Computed values

Th3Ge2 (P4/mbm), -1.5% biaxial strain in the (001) plane | PET-OMat-S (machine-learned potential) | energy relative to the unstrained cell 5.817 meV/atom | mean in-plane stress, positive in tension -2.336 GPa
vacancy-ordered double perovskite TiRb2Cl6 | BLYP | volume 31.4 Å³ per atom [expt.: volume 27.13 Å³/atom (diffraction)]
La2Mn3Ir3Ge4 (P2/m), -0.75% biaxial strain in the (001) plane | DFT-PBE | density of states within about 0.4 eV of the Fermi level 0.576 states/eV per atom | spin polarisation near the Fermi level -39.19 % | largest spin moment on one atom 2.962 μB
orthorhombic TiZrPb2O6 (#25), +1.6% (001) biaxial strain, out-of-plane dimension fixed | SevenNet-l3i5+D3(BJ) (machine-learned potential) | energy relative to the unstrained cell 5.612 meV/atom | mean in-plane stress, positive in tension 4.018 GPa
cubic NbZrF6 (#225), under biaxial strain of -1% in the (111) plane | DFT-PBE | density of states within about 0.2 eV of the Fermi level 1.084 states/eV per atom | energy relative to the unstrained cell 0.313 meV/atom | mean in-plane stress, positive in tension -0.226 GPa
alpha-NaOH | GW (G₀W₀@PBE) | calculated smallest direct gap 5.624 eV
tetragonal AlInPSb (#115), -2% uniaxial strain parallel to [100] | DFT-PBEsol | volume 26.8 Å³ per atom
monoclinic Ga3As3N8 (#6) | DFT-PBE | mean distance from the Ga site to its first shell of neighbours 1.931 Å